DFT results

Formula, Symmetry, System, Functional, Remark, Volume [Å³/atom], experiment
monoclinic ZrSnS₄, P2/m, -, PET-OMAD-S+D3(BJ) (machine-learned potential), -, 20.9, -
cubic Al₄Sb₃N, P4̄3m, -, r²SCAN, -, 23.1, -
tetragonal ZrNb₂CN₂, I4/mmm, -, MACE-MPA-0 (machine-learned potential), -, 11.7, -
monoclinic HfZr₄C₂N₃, Cm, -, GGA-PBE, -, 12.4, -
trigonal TaW₃Mo₂N₆, P3m1, -, PET-OMat-S (machine-learned potential), -, 10.4, -
BiSbO4, P21/c, -, GGA-PBEsol, -, 14.7, "BiSbO4 (C2/c): volume = 12.86 Å³/atom (293 K, diffraction)"
Ruddlesden–Popper bilayer strontium ruthenate, I4/mmm, biaxially strained by -1.5% in the (100) plane, GGA-PBE, -, 13.2, unstrained Sr3Ru2O7 (I4/mmm): volume = 12.96 Å³/atom (diffraction)
tetragonal CuAlO₂ (copper aluminum oxide), P4mm, -, PBEsol+U, doubtful, 10.3, CuAlO2 (R-3m): volume = 10.04 Å³/atom (diffraction)
In2AlP3, Imm2, -, r²SCAN, -, 23.8, -
rhombohedral MgZnO₂, R3̄m, biaxially strained by +2.4% in the (0001) plane, PBE+D3, -, 10.2, -
tetragonal In₂GaSb₃, I4̄m2, -, GGA-PBEsol, -, 32.6, -
wurtzite CdTe, P63mc, -, CHGNet 0.3.0 (machine-learned potential), -, 36.6, CdTe (F-43m): volume = 34.01 Å³/atom (diffraction)